Calculations on Pd5Ni (space group #123) with HISS (remark: doubtful; without LO-TO splitting) yield a highest-frequency Γ mode without LO–TO splitting of 242 cm-1.
Calculations on ordered GaP0.5Sb0.5 (space group #160) with MACE-MPA-0+D3(BJ) (machine-learned potential) (remark: without LO-TO splitting) yield a highest-frequency Γ mode without LO–TO splitting of 366 cm-1.
Calculations on Fe2Co (space group #139) with HSE06 (remark: without LO-TO splitting) yield a highest-frequency Γ mode without LO–TO splitting of 319 cm-1.
With r2SCAN, we obtain for Hf3Ge3N8 (space group #166) (remark: without LO-TO splitting) a highest-frequency Γ mode without LO–TO splitting of 864 cm-1.
With rVV10, we obtain for MoV2S4Se2 (space group P-3m1) (remark: without LO-TO splitting) a highest-frequency Γ mode without LO–TO splitting of 379 cm-1.
With PBEsol, we obtain for LaHSe2 (space group #11) (on the lattice of LaHS2) (remark: without LO-TO splitting) a highest-frequency Γ mode without LO–TO splitting of 2256 cm-1.
With MACE-MPA-0 (machine-learned potential), we obtain for Pt3CuAl2 (space group #123) (remark: without LO-TO splitting) a highest-frequency Γ mode without LO–TO splitting of 304 cm-1.
With MACE-MPA-0 (machine-learned potential), we obtain for BaMnO2 (space group #63) (on the lattice of BaCuO2) (remark: without LO-TO splitting) a highest-frequency Γ mode without LO–TO splitting of 534 cm-1.
Calculations on NbPt3 (space group #221) with N12 (remark: without LO-TO splitting) yield a highest-frequency Γ mode without LO–TO splitting of 164 cm-1.
Calculations on SbGa3P2As2 (space group #156) (at 4 GPa) with PET-MAD-S 1.6 (machine-learned potential) (remark: without LO-TO splitting) yield a highest-frequency Γ mode without LO–TO splitting of 384 cm-1.
With HSE06, we obtain for NbAu2 (space group I4/mmm) (remark: without LO-TO splitting) a highest-frequency Γ mode without LO–TO splitting of 192 cm-1.
Calculations on LaPtGe2Al (space group #107) with SevenNet-l3i5 (machine-learned potential) (remark: without LO-TO splitting) yield a highest-frequency Γ mode without LO–TO splitting of 340 cm-1.
Calculations on Ba2HfSe4 (space group #139) (+1.5% biaxial strain in the (001) plane, other dimensions held) with HSE06 (remark: without LO-TO splitting) yield a highest-frequency Γ mode without LO–TO splitting of 210 cm-1.
With HSE06+D3, we obtain for Mg2Ga2S5 (space group #164) (remark: without LO-TO splitting) a highest-frequency Γ mode without LO–TO splitting of 478 cm-1.
With HSE06, we obtain for CsMg4Bi3 (space group #123) (remark: without LO-TO splitting) a highest-frequency Γ mode without LO–TO splitting of 260 cm-1.
As measured, AlN (F-43m) has a highest zone-centre phonon of 646 cm⁻¹ (film, infrared spectroscopic ellipsometry). With PBEsol, we obtain for AlN (space group Fm-3m) (remark: without LO-TO splitting) a highest-frequency Γ mode without LO–TO splitting of 464 cm-1.